Calculated properties

compound	space group	case	theory	calculated E_gap [eV]	lab value
Fe6Al3InSi6	P1	-	PBE0	1.60	-
Au3Ag3Ga(0001) surface	P63/m	slab thickness = 11.8 Å	hybrid DFT (HSE06)	0.00	-
CuGePS(11-20) surface	R3m	slab thickness = 3.7 Å	SOGGA	1.23	-
GaAlBAs3	Pm	-	DFT (r2SCAN)	0.80	-
Sc5Pd4Al	-	(101) slab, film thickness ~10 Å, {510}-oriented with respect to the parent cubic axes, Au in place of the outermost Pd	hybrid DFT (HSE06)	0.00	-
Sr4SnO6	R-3c	-	DFT (PBEsol)	3.05	-
InGaS3	Cc	-	hybrid DFT (HSE06)	2.53	InGaS3 (P61): band gap = 2.73 eV (imaging spectroscopic ellipsometry)
Ru2CoNi2Al5	P4/mmm	-	DFT (PBEsol)	0.00	-
NbNiAl2	P4/mmm	-	hybrid DFT (HSE06)	0.00	-
CaRhSiN(100) surface	P4/nmm	slab thickness = 3.9 Å	HISS+SOC	0.39	-
LuCrO4(110) surface	I41/amd	slab thickness = 4.9 Å	PBEsol+DMFT	0.00	-
SrZn2Al5(010) surface	Immm	slab thickness = 7.3 Å	DFT (r2SCAN)	0.00	-
In4Al4PNAs6	I-42m	-	mBJ	1.03	-
Sr2UCu2S5	C2/m	-	hybrid DFT (HSE06)	1.50	-
PtAg5	-	(10-10) film, about 13 Å thick ({11-20} on the underlying hexagonal axes), with Cu for the outermost Ag	HISS	0.00	-
NbWS2Se2	C2/m	-	optB88-vdW	0.00	-
Hf6In2N	P-3m1	-	mBEEF	0.00	-
LaCN2F	Cmcm	-	DFT (PBEsol)	2.59	-
CrPdAs	Pnma	(010) surface, 7.5 Å film	mBEEF	0.00	-
CaCu2GeS4(100) surface	I-42m	slab thickness = 8.7 Å	hybrid DFT (HSE06)	2.18	-
V5Ge	Cmmm	(010) surface, 6.1 Å film	hybrid DFT (HSE06)	0.00	-
Sc2Te3(001) surface	Fddd	slab thickness = 12.2 Å	HISS	1.62	-
ThCr2Si2-type NpFe2Ge2(100) surface	-	slab thickness = 4.0 Å	rev-vdW-DF2	0.00	-
AcLaS4	-	(010) film, about 8 Å thick (on the ordered crystal's own axes), with Lu for the outermost Ac	hybrid DFT (HSE06)	2.13	-